Calculated properties

trigonal Ga3Al3P4Sb2 in No. 156 by PBEsol+SOC → bulk modulus 69 GPa
rhombohedral TiWS3Se in No. 160 by r2SCAN+D3(BJ) → bulk modulus 54 GPa
hexagonal AlNbCN in No. 187 by PET-MAD-S 1.6 (machine-learned potential) → bulk modulus 242 GPa
orthorhombic W5Ni in No. 65 by DFT-PBEsol → bulk modulus 303 GPa
tetragonal Au2PBi in No. 122 by PET-OMAD-S (machine-learned potential) → bulk modulus 82 GPa
tetragonal CrMnRh4Al2 in No. 123 by SevenNet-l3i5 (machine-learned potential) → bulk modulus 195 GPa
CoNi2Zn in P4/mmm by PET-OMat-S (machine-learned potential) → bulk modulus 166 GPa
orthorhombic ZrCo5 in No. 65 by DFT-r2SCAN (remark: doubtful) → bulk modulus 176 GPa
tetragonal ZrV2N in No. 129 by PET-OMat-S (machine-learned potential) → bulk modulus 192 GPa
cubic AgTaO3, on the lattice of KTaO3 by DFT-r2SCAN → bulk modulus 203 GPa
Mg6RuS6O2 in I4/mmm by PET-OMat-S (machine-learned potential) → bulk modulus 69 GPa
cubic CuIr7 in No. 225 by DFT-r2SCAN → bulk modulus 346 GPa
Ta2MoRe in Fm-3m by DFT-PBEsol → bulk modulus 279 GPa
Sr4In2C in I41/amd by MACE-MPA-0 (machine-learned potential) → bulk modulus 28 GPa
Cr2ZnN in P63/mmc by DFT-PBEsol → bulk modulus 170 GPa
trigonal Mg2GeO4 in No. 164 by DFT-PBEsol → bulk modulus 115 GPa [expt.: Mg2GeO4 (Pnma): bulk modulus = 120 GPa (Brillouin spectroscopy)]